trigonal MgCu<sub>3</sub>S<sub>2</sub>Se<sub>2</sub> in P3m1, No. 156; DFT-LDA; atomic volume: 19.3 Å3/atom
Hg3S2Se in P3m1; r2SCAN meta-GGA; frequency of the lowest Γ-point optical mode (negative values denote imaginary frequencies): 18.21 1/cm
RuCo3NiSi10 in Imm2, +3% biaxial strain in the (001) plane, other dimensions held; DFT (PBEsol); average DOS within approximately ±0.4 eV of the Fermi level: 0.411 states/eV per atom; strain energy E<sub>s</sub>: 28.25 meV per atom; ⟨σ<sub>∥</sub>⟩ (tension positive): 10.72 GPa
tetragonal Y<sub>3</sub>Si<sub>6</sub>N<sub>11</sub> in P4bm, No. 100, at 3 GPa; HSE06@PBE; computed energy band gap: 4.45 eV
V2W3N5 in P-6m2, +1.2% uniaxial strain along [0001]; DFT (PBE); average DOS within approximately ±0.2 eV of the Fermi level: 0.378 states/eV per atom; strain energy E<sub>s</sub>: 2.724 meV per atom; uniaxial tensile stress (negative in compression): 7.958 GPa
Cs2ZnS2 in Ibam, +1.5% biaxial strain in the (001) plane; SevenNet-l3i5 (machine-learned potential); atomic volume: 34.3 Å3/atom
TiTaNb2Ir8 in R3m; DFT (PBEsol); atomic volume: 15.8 Å3/atom
monoclinic NiPt<sub>2</sub>P<sub>2</sub>O<sub>10</sub> in P2<sub>1</sub>/c, No. 14; PBE+U; cell length a: 7.185 Å; unit cell dimension b: 7.745 Å; lattice constant c: 7.291 Å; β (conventional cell): 118.9 degrees
Sr2FeOsO6 in P4/mmm; PET-OMat-S (machine-learned potential); frequency of the lowest Γ-point optical mode (negative values denote imaginary frequencies): -85.88 1/cm
InGa3Sb4 in P-4m2, Pmm2 order; DFT (PBE) (remark: doubtful: it includes the strain energy of another functional's geometry); energy relative to the ordered P-4m2 structure: -0.114 meV per atom
tetragonal Ba<sub>2</sub>ScSbO<sub>6</sub> in P4/mmm, No. 123, P4/mmm order with 33% unlike pairs; AM05 (remark: doubtful: it includes the strain energy of another functional's geometry); energy relative to the ordered Fm-3m structure: 87.10 meV per atom
orthorhombic niobium dioxide (NbO<sub>2</sub>) in Pbca, No. 61, +2% biaxial strain in the (001) plane; DFT (PBEsol); computed energy band gap: 0.00 eV; vs expt.: unstrained NbO2 (I41/a): band gap = 0.88 eV
monoclinic Cr3Se4 in C2/m; DFT (PBE); average DOS within approximately ±0.2 eV of the Fermi level: 0.327 states/eV per atom; spin polarization near the Fermi level: 78.37 %; maximum site-projected spin moment: 3.374 Bohr magnetons; vs expt.: ordered moment = 4 μB (for Cr, 4.2 K, Cr I site)
orthorhombic strontium titanate (SrTiO<sub>3</sub>) in Amm2, No. 38, +3% uniaxial strain along [001]; DFT-LDA; computed energy band gap: 1.87 eV; vs expt.: unstrained SrTiO3 (Pm-3m): band gap = 3.2 eV (bulk)
ordered MoS<sub>0.5</sub>Se<sub>1.5</sub>, free-standing 2D crystal, +1.6% biaxial strain in its plane; HSE06@PBE (remark: doubtful); conduction band minimum below the vacuum level: 4.04 eV
tetragonal Sr<sub>2</sub>TiPbO<sub>6</sub> in P4/mmm, No. 123, at 1.5 GPa; revPBE; computed energy band gap: 0.33 eV
hexagonal Nb<sub>2</sub>MoN<sub>3</sub> in P-6m2, No. 187, +3% uniaxial strain along [1-100]; LAK; average DOS within approximately ±0.4 eV of the Fermi level: 0.359 states/eV per atom
monoclinic Zn<sub>2</sub>PbSn in Pm, No. 6, +2% biaxial strain in the (001) plane, other dimensions held; DFT (PBEsol); computed energy band gap: 0.00 eV
LiPtF6 in R-3; revTPSS; atomic volume: 12.7 Å3/atom
Zr3Se2S4 in P-1, +1% biaxial strain in the (001) plane; CHGNet 0.3.0+D3(BJ) (machine-learned potential); atomic volume: 23.5 Å3/atom
cubic perovskite potassium niobate, -2.4% uniaxial strain along [111], other dimensions held; DFT (PBE); average nearest-neighbor distance ⟨d<sub>NN</sub>⟩: 2.154 Å; shortest O nearest-neighbour distance: 1.993 Å; distance from oxygen to the furthest atom in its first coordination sphere: 1.993 Å
hexagonal NaGeN in P6<sub>3</sub>mc, No. 186; DFT (PBE); density ρ: 4.151 g/cm^3; average nearest-neighbor distance ⟨d<sub>NN</sub>⟩: 2.176 Å; cell length a: 3.104 Å; lattice constant c: 10.51 Å; avg. NN distance at the Na site (13 neighbors): 2.980 Å
rhombohedral Ta<sub>6</sub>NbC<sub>7</sub> in R-3m, No. 166, at 9 GPa; r2SCAN meta-GGA; volumetric strain: -2.523 %
Sc2GeSiO7 in Cm; r2SCAN meta-GGA; atomic volume: 12.0 Å3/atom
orthorhombic Ta<sub>2</sub>RuIrO<sub>8</sub> in Cmmm, No. 65; DFT (PBE); magnetic moment per atom: 0.07 Bohr magnetons per atom
rock-salt mercury sulfide; DFT (PBEsol) (remark: without LO-TO splitting); maximum zone-center phonon frequency (no LO-TO splitting): 146 1/cm; vs expt.: HgS (P3121): highest zone-centre phonon = 342 cm⁻¹ (Raman and infrared spectroscopy)
Zr3Co3Ge2Si in P-6; PET-OMat-S (machine-learned potential); second-order elastic constant C<sub>44</sub>: 110.3 GPa; Poisson's ratio from the Hill-averaged bulk and shear moduli: 0.299; v<sub>L</sub> (polycrystal): 5.805 km s⁻¹; polycrystalline shear wave velocity: 3.108 km s⁻¹; θ<sub>D</sub> from elastic constants: 415.9 K
trigonal Cu<sub>2</sub>CdSnO<sub>4</sub> in P-3m1, No. 164, at 5 GPa; PBE+D3(BJ); total DOS at the Fermi energy: 0.323 states/eV per atom; maximum site-projected spin moment: 0.185 Bohr magnetons
trirutile Li<sub>2</sub>CrF<sub>6</sub>; r2SCAN meta-GGA; magnetic moment per atom: 0.22 Bohr magnetons per atom
rhombohedral BiAlO<sub>3</sub> in R3m, No. 160, +2.4% biaxial strain in the (0001) plane, other dimensions held; HSE06@PBE; computed energy band gap: 4.09 eV
cubic BaF2 in Fm-3m, -3% biaxial strain in the (110) plane; DFT (PBE); total (electronic + ionic) dielectric constant: 7.7; vs expt.: unstrained BaF2 (fluorite, Fm-3m): static permittivity = 7.33 (single crystal, at 1 MHz)
monoclinic GaSb<sub>3</sub>SeTe<sub>5</sub> in Pm, No. 6; DFT-LDA (remark: doubtful: the cells may differ in a second way, such as a distortion that only some of them made, so their differences needn't come from the stated change); computed energy band gap: 0.00 eV